{"formula": "As2 F12 K1 Rb1", "sg": "P-1", "xc": "PET-MAD-S 1.6 (machine-learned potential)", "isotropic shear modulus μ (Hill approximation) [GPa]": 11.25, "Hill-averaged Young's modulus [GPa]": 28.46, "Hill-averaged Poisson ratio": 0.265, "speed of sound (longitudinal, polycrystalline) [km s⁻¹]": 3.114, "transverse wave speed c_T in a polycrystalline solid [km s⁻¹]": 1.761, "θ_D^el [K]": 239.8}
{"formula": "Ge1 O8 Si3", "sg": "C2/m", "xc": "rigid-ion Morse (force field)", "isotropic shear modulus μ (Hill approximation) [GPa]": 147.1, "Hill-averaged Young's modulus [GPa]": 378.5, "Hill-averaged Poisson ratio": 0.287, "speed of sound (longitudinal, polycrystalline) [km s⁻¹]": 10.37, "transverse wave speed c_T in a polycrystalline solid [km s⁻¹]": 5.668, "θ_D^el [K]": 918.0}
{"formula": "Ga1 Sb1", "xc": "DFT-PBE", "isotropic shear modulus μ (Hill approximation) [GPa]": 28.69, "Hill-averaged Young's modulus [GPa]": 70.94, "elastic stiffness coefficient c11 [GPa]": 72.01, "elastic stiffness coefficient c12 [GPa]": 31.21, "elastic stiffness coefficient c44 [GPa]": 36.06, "Hill-averaged Poisson ratio": 0.236, "measured": "shear modulus 34 GPa (polycrystal, 298 K), Young's modulus 76 GPa (cubic, 298 K), C11 88.39 GPa (single crystal, 298 K), C12 40.2 GPa (zincblende, 300 K), C44 43.16 GPa (single crystal, 298 K), Poisson's ratio 0.248 (isotropic average of measured elastic constants)"}
{"formula": "Al3 Rh1 Ti2", "sg": "Pmm2", "xc": "MACE-MPA-0 (machine-learned potential)", "isotropic shear modulus μ (Hill approximation) [GPa]": 54.98, "Hill-averaged Young's modulus [GPa]": 145.6, "Hill-averaged Poisson ratio": 0.324, "speed of sound (longitudinal, polycrystalline) [km s⁻¹]": 6.484, "transverse wave speed c_T in a polycrystalline solid [km s⁻¹]": 3.307, "θ_D^el [K]": 443.5}
{"formula": "Ba3ZrSn2O9", "sg": "P-3m1", "xc": "MACE-MPA-0 (machine-learned potential)", "isotropic shear modulus μ (Hill approximation) [GPa]": 82.50, "Hill-averaged Young's modulus [GPa]": 205.9, "elastic stiffness coefficient c11 [GPa]": 244.3, "elastic stiffness coefficient c12 [GPa]": 80.03, "elastic stiffness coefficient c13 [GPa]": 82.68, "elastic stiffness coefficient c33 [GPa]": 244.8}
{"formula": "Hf3 N4 Nb1", "sg": "C2/c", "xc": "PET-MAD-S 1.6 (machine-learned potential)", "isotropic shear modulus μ (Hill approximation) [GPa]": 128.7, "Hill-averaged Young's modulus [GPa]": 325.6, "maximum zone-centre phonon frequency ω_max of the modelled cell [cm^-1]": 561.2, "energy relative to the C2/m ordering with 42% unlike pairs [meV/atom]": -3.629, "Hill-averaged Poisson ratio": 0.265, "speed of sound (longitudinal, polycrystalline) [km s⁻¹]": 5.705}
{"formula": "K2AuF5", "sg": "Cmcm", "xc": "SevenNet-l3i5+D3(BJ) (machine-learned potential)", "isotropic shear modulus μ (Hill approximation) [GPa]": 4.32, "Hill-averaged Young's modulus [GPa]": 12.19}
{"formula": "C2 Ge1 Pb3", "sg": "P63mc", "xc": "PET-OMat-S (machine-learned potential)", "isotropic shear modulus μ (Hill approximation) [GPa]": 19.27, "Hill-averaged Young's modulus [GPa]": 51.56, "elastic stiffness coefficient c11 [GPa]": 77.17, "elastic stiffness coefficient c12 [GPa]": 32.22, "elastic stiffness coefficient c13 [GPa]": 45.74, "elastic stiffness coefficient c33 [GPa]": 77.21}
{"formula": "CaMgAsCl", "sg": "Pmm2", "xc": "SevenNet-0 (machine-learned potential)", "isotropic shear modulus μ (Hill approximation) [GPa]": 15.40, "Hill-averaged Young's modulus [GPa]": 40.72, "Hill-averaged Poisson ratio": 0.322, "speed of sound (longitudinal, polycrystalline) [km s⁻¹]": 4.519, "transverse wave speed c_T in a polycrystalline solid [km s⁻¹]": 2.315, "θ_D^el [K]": 263.2}
{"formula": "Ga2ScAlN4", "sg": "R3m", "xc": "PET-OMat-S (machine-learned potential)", "isotropic shear modulus μ (Hill approximation) [GPa]": 128.9, "Hill-averaged Young's modulus [GPa]": 321.5, "elastic stiffness coefficient c11 [GPa]": 428.5, "elastic stiffness coefficient c12 [GPa]": 127.3, "elastic stiffness coefficient c13 [GPa]": 83.76, "elastic stiffness coefficient c33 [GPa]": 463.3}
{"formula": "N3 Ru1 Zr2", "sg": "P-3m1", "xc": "PET-OMAD-S (machine-learned potential)", "isotropic shear modulus μ (Hill approximation) [GPa]": 151.8, "Hill-averaged Young's modulus [GPa]": 380.8, "elastic stiffness coefficient c11 [GPa]": 480.6, "elastic stiffness coefficient c12 [GPa]": 140.3, "elastic stiffness coefficient c13 [GPa]": 173.1, "elastic stiffness coefficient c33 [GPa]": 393.2}
{"formula": "Pd2Ni3", "sg": "R-3m", "xc": "EAM (force field)", "isotropic shear modulus μ (Hill approximation) [GPa]": 50.86, "Hill-averaged Young's modulus [GPa]": 136.8, "elastic stiffness coefficient c11 [GPa]": 229.2, "elastic stiffness coefficient c12 [GPa]": 111.6, "elastic stiffness coefficient c13 [GPa]": 96.81, "elastic stiffness coefficient c33 [GPa]": 251.1}
{"formula": "Co2 Fe3 Mn1 Pt2", "sg": "Pmmm", "xc": "PET-OMat-S (machine-learned potential)", "isotropic shear modulus μ (Hill approximation) [GPa]": 72.14, "Hill-averaged Young's modulus [GPa]": 179.7, "Hill-averaged Poisson ratio": 0.245, "speed of sound (longitudinal, polycrystalline) [km s⁻¹]": 4.266, "transverse wave speed c_T in a polycrystalline solid [km s⁻¹]": 2.478, "θ_D^el [K]": 349.0}
{"formula": "Ge1 Si3", "sg": "P3m1", "xc": "DFT-PBEsol", "isotropic shear modulus μ (Hill approximation) [GPa]": 58.78, "Hill-averaged Young's modulus [GPa]": 144.1, "elastic stiffness coefficient c11 [GPa]": 176.4, "elastic stiffness coefficient c12 [GPa]": 50.14, "elastic stiffness coefficient c13 [GPa]": 33.48}
{"formula": "Nb1 Si4 Ta3", "sg": "Pmm2", "xc": "PET-OMat-S (machine-learned potential)", "isotropic shear modulus μ (Hill approximation) [GPa]": 54.91, "Hill-averaged Young's modulus [GPa]": 148.9}
{"formula": "rock-salt ScN", "xc": "PET-MAD-S 1.6 (machine-learned potential)", "isotropic shear modulus μ (Hill approximation) [GPa]": 171.0, "Hill-averaged Young's modulus [GPa]": 400.2, "elastic stiffness coefficient c11 [GPa]": 423.3, "elastic stiffness coefficient c12 [GPa]": 91.72, "elastic stiffness coefficient c44 [GPa]": 174.6, "Hill-averaged Poisson ratio": 0.170}
{"formula": "Pb2ZnTe3", "sg": "I4/mmm", "xc": "PET-MAD-S 1.6 (machine-learned potential)", "isotropic shear modulus μ (Hill approximation) [GPa]": 15.97, "Hill-averaged Young's modulus [GPa]": 41.34, "elastic stiffness coefficient c11 [GPa]": 54.15, "elastic stiffness coefficient c12 [GPa]": 28.48, "elastic stiffness coefficient c13 [GPa]": 12.31, "elastic stiffness coefficient c33 [GPa]": 88.35}
{"formula": "Si4 Sn1", "sg": "C2/m", "xc": "r²SCAN+SOC", "isotropic shear modulus μ (Hill approximation) [GPa]": 55.71, "Hill-averaged Young's modulus [GPa]": 136.1, "Hill-averaged Poisson ratio": 0.222, "empirical Vickers hardness estimate [GPa]": 8.412, "speed of sound (longitudinal, polycrystalline) [km s⁻¹]": 6.784}
{"formula": "Cd2 Mg1 Se4 Zn1", "sg": "P1", "xc": "PET-OMat-S (machine-learned potential)", "isotropic shear modulus μ (Hill approximation) [GPa]": 18.15, "Hill-averaged Young's modulus [GPa]": 48.17, "maximum zone-centre phonon frequency ω_max of the modelled cell [cm^-1]": 287.1, "total energy with respect to the Amm2-ordered phase [meV/atom]": 2.661, "Hill-averaged Poisson ratio": 0.327, "speed of sound (longitudinal, polycrystalline) [km s⁻¹]": 3.852}
{"formula": "Ti4Co7Si6", "sg": "Im-3m", "xc": "MACE-MPA-0 (machine-learned potential)", "isotropic shear modulus μ (Hill approximation) [GPa]": 115.0, "Hill-averaged Young's modulus [GPa]": 284.4, "elastic stiffness coefficient c11 [GPa]": 311.7, "elastic stiffness coefficient c12 [GPa]": 114.0, "elastic stiffness coefficient c44 [GPa]": 127.3, "Hill-averaged Poisson ratio": 0.236}
{"formula": "Co3 Fe1 Mn1 Pd3", "sg": "P4mm", "xc": "PET-OMat-S (machine-learned potential)", "isotropic shear modulus μ (Hill approximation) [GPa]": 57.03, "Hill-averaged Young's modulus [GPa]": 152.3, "elastic stiffness coefficient c11 [GPa]": 198.4, "elastic stiffness coefficient c12 [GPa]": 109.5, "elastic stiffness coefficient c13 [GPa]": 146.2, "elastic stiffness coefficient c33 [GPa]": 198.2}
{"formula": "Ag1 N1 O3", "sg": "R-3c", "case": "at the lattice parameters of NaNO3", "xc": "MACE-MPA-0 (machine-learned potential)", "isotropic shear modulus μ (Hill approximation) [GPa]": 6.30, "Hill-averaged Young's modulus [GPa]": 17.76, "elastic stiffness coefficient c11 [GPa]": 62.21, "elastic stiffness coefficient c12 [GPa]": 47.56, "elastic stiffness coefficient c13 [GPa]": 35.51, "elastic stiffness coefficient c33 [GPa]": 27.33}
{"formula": "Cu2 La1 Lu1 O4", "sg": "C2/m", "xc": "SevenNet-0 (machine-learned potential)", "isotropic shear modulus μ (Hill approximation) [GPa]": 24.73, "Hill-averaged Young's modulus [GPa]": 68.68, "Hill-averaged Poisson ratio": 0.389, "speed of sound (longitudinal, polycrystalline) [km s⁻¹]": 4.617, "transverse wave speed c_T in a polycrystalline solid [km s⁻¹]": 1.970, "θ_D^el [K]": 260.6}
{"formula": "HgO", "sg": "P3121", "xc": "revPBE", "isotropic shear modulus μ (Hill approximation) [GPa]": 19.92, "Hill-averaged Young's modulus [GPa]": 52.00, "energy difference ΔE with respect to the zincblende phase [meV/atom]": -89.77, "transverse wave speed c_T in a polycrystalline solid [km s⁻¹]": 1.356, "θ_D^el [K]": 176.9}
{"formula": "Ga1 P1", "sg": "P63/mmc", "xc": "GFN1-xTB (tight binding)", "isotropic shear modulus μ (Hill approximation) [GPa]": 22.28, "Hill-averaged Young's modulus [GPa]": 60.98, "energy difference ΔE with respect to the zincblende phase [meV/atom]": 405.8, "Hill-averaged Poisson ratio": 0.369, "speed of sound (longitudinal, polycrystalline) [km s⁻¹]": 4.918, "transverse wave speed c_T in a polycrystalline solid [km s⁻¹]": 2.243, "measured": "Ga1 P1 (F-43m): shear modulus 56.5 GPa, Young's modulus 140 GPa, longitudinal speed of sound 6.32 km/s (298 K), transverse speed of sound 3.75 km/s; Ga1 P1 (zincblende, F-43m): Poisson's ratio 0.307"}
{"formula": "AgMg2GaS4", "sg": "Pmn21", "xc": "SevenNet-l3i5 (machine-learned potential)", "isotropic shear modulus μ (Hill approximation) [GPa]": 18.71, "Hill-averaged Young's modulus [GPa]": 50.49, "Hill-averaged Poisson ratio": 0.349, "speed of sound (longitudinal, polycrystalline) [km s⁻¹]": 4.986, "transverse wave speed c_T in a polycrystalline solid [km s⁻¹]": 2.399, "θ_D^el [K]": 283.9}
{"formula": "Cl12 Cs4 Ge1 Hf1", "sg": "R-3m", "xc": "PET-OMat-S (machine-learned potential)", "isotropic shear modulus μ (Hill approximation) [GPa]": 4.34, "Hill-averaged Young's modulus [GPa]": 11.19, "elastic stiffness coefficient c11 [GPa]": 14.69, "elastic stiffness coefficient c12 [GPa]": 5.92, "elastic stiffness coefficient c13 [GPa]": 5.62, "elastic stiffness coefficient c33 [GPa]": 16.24}
{"formula": "W3Mo2C5", "sg": "Cm", "xc": "SevenNet-0 (machine-learned potential)", "isotropic shear modulus μ (Hill approximation) [GPa]": 137.3, "Hill-averaged Young's modulus [GPa]": 367.0}
{"formula": "Pb1 Sn1 Te2", "sg": "R-3m", "xc": "DFT (LDA)", "isotropic shear modulus μ (Hill approximation) [GPa]": 33.03, "Hill-averaged Young's modulus [GPa]": 80.91, "elastic stiffness coefficient c11 [GPa]": 91.13, "elastic stiffness coefficient c12 [GPa]": 19.37, "elastic stiffness coefficient c13 [GPa]": 36.34}
{"formula": "O8 Ta3 Ti1", "sg": "P2/m", "xc": "MACE-MPA-0 (machine-learned potential)", "isotropic shear modulus μ (Hill approximation) [GPa]": 75.63, "Hill-averaged Young's modulus [GPa]": 203.2}
{"formula": "Ge1 Pd4 Si3", "sg": "Cmc21", "xc": "PET-OMat-S (machine-learned potential)", "isotropic shear modulus μ (Hill approximation) [GPa]": 47.56, "Hill-averaged Young's modulus [GPa]": 127.7, "Hill-averaged Poisson ratio": 0.343, "speed of sound (longitudinal, polycrystalline) [km s⁻¹]": 5.040, "transverse wave speed c_T in a polycrystalline solid [km s⁻¹]": 2.466, "θ_D^el [K]": 331.0}
{"formula": "Cu2 Ga1 In1 O4", "sg": "P-3m1", "xc": "DFT (LDA)", "isotropic shear modulus μ (Hill approximation) [GPa]": 45.06, "Hill-averaged Young's modulus [GPa]": 123.3, "elastic stiffness coefficient c11 [GPa]": 199.8, "elastic stiffness coefficient c12 [GPa]": 92.10, "elastic stiffness coefficient c13 [GPa]": 122.8}